Simulation summary

At the r2SCAN+rVV10 level, tetragonal BaScSi (P4/nmm) shows an average energy of a set of vacancies of 1.42 eV. At the r2SCAN+rVV10 level, Zn11InTe8Se4 (P1) (no spin) shows an enthalpy of formation of -0.56 eV per atom. At the r2SCAN level, the (001) surface of monoclinic ordered GeTe$_{0.5}$Se$_{0.5}$ (P2/m) shows a surface formation energy of 0.03 J/m^2. According to HSE06, monoclinic Bi$_{2}$SbO$_{6}$ (C2/c) has a magnetic moment per atom of 0.00 μB per atom. At the r2SCAN level, α-ZrSi (Pnma) shows a B$_{0}$ of 149 GPa. According to DD-r2SCANH, alpha-Li$_{2}$O has a calculated electronic band gap of 8.83 eV. In the lab, it shows a band gap of 8.0 eV. At the HSE06 level, trigonal Ag$_{2}$Hg$_{4}$Ni$_{3}$F$_{30}$ (P$\bar{3}$) shows a calculated E$_{g}$ (direct) of 3.11 eV. At the r2SCAN level, the (100) surface of Zr2SnO5 (P21/c) shows a surface formation energy of 0.11 J/m^2. According to r2SCAN+rVV10, the (11$\bar{2}$0) surface of rhombohedral HgAsP (R3m) (remark: perhaps lowered by a distortion) has a surface formation energy of 0.67 J/m^2. According to r2SCAN, the (110) surface of orthorhombic CoIr$_{2}$ (Immm) has a work function Φ of 5.32 eV. At the r2SCAN level, HfPtGe (P63mc) shows an enthalpy of formation of -0.95 eV per atom. At the HSE06 level, NaLi2In3Rh4F24 (R-3) shows a calculated electronic band gap of 3.76 eV. According to r2SCAN, orthorhombic Mn$_{2}$GaB$_{2}$ (Cmmm) has an enthalpy of formation of -0.28 eV per atom. At the r2SCAN level, monoclinic YCuO$_{3}$ (C2/m) (non-spin-polarized) shows an enthalpy of formation of -2.29 eV per atom. At the r2SCAN+rVV10 level, monoclinic HgIn$_{4}$Te$_{3}$ (P2/c) shows a magnetic moment per atom of 0.00 μB per atom. At the HSE06 level, Ba2CaO2I2 (I4/mmm) shows a calculated E$_{g}$ (direct) of 4.49 eV. According to revTPSS, interstitial H in Nb6BiTe (Pm-3) (remark: in a cell of 8 atoms) has an interstitial hydrogen binding energy of -0.05 eV and a volume change on inserting one H atom of 3.3 Å^3. At the HSE06 level, trigonal CuZn$_{2}$ScO$_{4}$ (P$\bar{3}$m1) shows a calculated electronic band gap of 2.78 eV. According to HSE06+D3, orthorhombic SiS$_{2}$ (Ibam) has a calculated electronic band gap of 3.75 eV. According to HSE06, monoclinic LiCuCdSiSe$_{2}$S$_{2}$ (C2) has a calculated electronic band gap of 2.44 eV. According to r2SCAN+rVV10, the (0001) surface of hexagonal Rh$_{2}$Bi (P6$_{3}$/mmc) has a work function Φ of 4.15 eV. According to r2SCAN+U, MgV2O5 (Cmcm) has a maximum on-site magnetic moment of 0.70 μ_B, a saturation magnetisation μ_0M_s of 0.00 T and a ferromagnetic stabilization energy relative to the lowest competing magnetic order of -3 meV per magnetic atom. According to r2SCAN+rVV10, rhombohedral KNO$_{3}$ (R$\bar{3}$m) has an enthalpy of formation of -1.06 eV per atom. As measured, KNO3 (niter, Pnma) has a formation enthalpy of -117.76 kcal/mol, or -1.0213 eV/atom (298 K). According to r2SCAN+rVV10, the (010) surface of orthorhombic TlYZnS$_{3}$ (Cmcm) has an ionization potential (semilocal DFT) of 4.80 eV and a χ (semilocal DFT) of 2.12 eV.